Calculated properties

Compound	Symmetry	Theory	κph,a (300 K, r2SCAN BTE) [W/(m K)]	Phonon thermal conductivity along b at 300 K from r²SCAN Boltzmann transport calculations [W/(m K)]	κL along c at 300 K (r2SCAN-BTE) [W/(m K)]	Phonon mean free path at which the normalized cumulative κL reaches 0.5 (BTE with r2SCAN, T = 300 K) [nm]	Direction-averaged phonon thermal conductivity of the isotopically pure crystal at 300 K from the Boltzmann transport equation with r2SCAN [W/(m K)]	Four-phonon contribution to the total scattering rate of heat-carrying phonons at 300 K (BTE, r2SCAN) [%]	experiment
Ag2PdO2	Immm	DFT (r2SCAN)	9.39	3.95	0.75	6.6	4.76	24.8	-
TlYTe2	R-3m	r2SCAN+rVV10	1.42	1.42	1.26	15.2	1.37	16.9	-
PbSb2O6-type SrSb2O6	P-31m	DFT (r2SCAN)	12.99	12.99	4.89	37.4	10.35	4.8	-
Ag2CdSiS4	Pmn21	DFT (r2SCAN)	0.81	0.62	0.75	31.0	0.73	27.6	-
ordered Hf0.5Zr0.5O2	P-4m2	DFT (r2SCAN)	3.91	3.91	2.99	1.5	3.61	12.6	-
CdZnS2	P-4m2	DFT (r2SCAN)	14.47	14.47	13.31	166.1	15.02	22.6	-
chalcopyrite copper gallium sulfide	-	DFT (r2SCAN)	10.58	10.58	12.00	217.6	11.13	13.6	thermal conductivity 9.3 W/(m K) (295 K)
Cd4ZnTe5	R3m	DFT (r2SCAN)	4.01	4.01	3.85	107.2	4.01	23.1	-
In5Se5Br	Pmn21	DFT (r2SCAN)	0.63	0.37	0.30	3.5	0.43	22.0	-
Zn4TeSe3	R3m	r2SCAN+rVV10	13.11	13.11	10.23	122.9	12.69	17.0	-
Sr2P2Se6	P21/c	r2SCAN+rVV10	1.28	1.23	1.57	28.7	1.34	6.8	-
InTa3O9	P21/m	DFT (r2SCAN)	2.31	3.98	2.10	5.4	2.79	15.9	-